DFT-PBEsol predicts that Cd2SiGeN4 in P2221 (2 + 2 superlattice) has a mean atomic volume of 12 Å³/atom.
SevenNet-l3i5 (machine-learned potential) predicts that As₂CuLa₂Ni in P6̄m2 has a mean atomic volume of 21 Å³/atom.
DFT-PBEsol gives HfNTi in P2/m a mean atomic volume of 14 Å³/atom.
DFT-r2SCAN predicts that IrNi₂Sc₄Zn in R3̄m has a mean atomic volume of 17 Å³/atom.
DFT-PBEsol predicts that Mg4Y6AlZn in P2/m (1 + 1 superlattice) has a mean atomic volume of 25 Å³/atom.
rev-vdW-DF2 gives ordered Hf₀.₂₅Ti₀.₂₅Zr₀.₅S₀.₅Se₁.₅ in Pm (1 + 1 superlattice) a mean atomic volume of 24 Å³/atom.
As measured, Ag (Fm-3m) has a volume of 17.05 Å³/atom (293 K, diffraction). DFT-PBEsol gives Ag in Im-3m a mean atomic volume of 17 Å³/atom.
DFT-r2SCAN predicts that AuCd₂In₂Rh in P4mm (1 + 1 superlattice) has a mean atomic volume of 22 Å³/atom.
DFT-r2SCAN gives Ba₂GaHg₃Sr₂ in Pm (2 + 2 superlattice) a mean atomic volume of 35 Å³/atom.
DFT-r2SCAN predicts that CaMg2Se3 in P-3m1 has a mean atomic volume of 22 Å³/atom.
DFT-r2SCAN gives AlCo₃ in Fm3̄m a mean atomic volume of 11 Å³/atom.
r2SCAN+SOC predicts that AlB2-type B₂Nb in P6/mmm has a mean atomic volume of 9 Å³/atom.